[PBEsol+DMFT] Mn₄Co₂GaSi in P-4m2, tetragonal: largest lasting moment of a d shell in the paramagnet = 2.717 μB, largest instantaneous moment of a d shell = 3.067 μB
[PBEsol+DMFT] TiWPt₂Al₄ in Pmm2, orthorhombic, biaxial ε∥ = -3%, (001) plane: largest lasting moment of a d shell in the paramagnet = 0.143 μB, largest instantaneous moment of a d shell = 1.645 μB, mass enhancement of the quasiparticles = 1.052
[HSE] Sn3PbO8 in Pm, -2% biaxial strain in the (001) plane: calculated band gap = 1.89 eV
[GGA-PBEsol] La2InGaC2O2 in P3m1: elastic Debye temperature = 394.3 K
[HLE17] Pd₂Fe₃Co₂ in Imm2, orthorhombic: density of states within about 0.2 eV of the Fermi level = 0.754 states/eV per atom, spin polarisation near the Fermi level = -71.10 %, largest spin moment on one atom = 2.975 μB
[rVV10] C₁₂H₁₂N₂S₂ in P-1, triclinic, at a pressure of 3 GPa: volume = 8.8 Å³ per atom
[GGA-PBEsol] Sn₃P₄ in P-43m, cubic, at a pressure of 2 GPa: volume = 23.2 Å³ per atom
[GGA-PBEsol] Mn4CoNi15 in P4/mmm: volume = 10.7 Å³ per atom
[GGA-PBEsol] CaLa2Zn6 in P6/mmm: volume = 21.4 Å³ per atom
[GGA-PBEsol] scheelite-type SrMoO4 in I41/a, at 12 GPa: calculated band gap = 3.70 eV
[GGA-PBEsol] Ag₂Cr₃TaS₈ in R-3m, rhombohedral, collinear up-up-down state: net moment = 0.21 μB per atom
[vdW-DF-cx] 1T-PdS₂: volume = 16.6 Å³ per atom [measured: PdS2 (Pbca): volume 18.99 Å³/atom (diffraction)]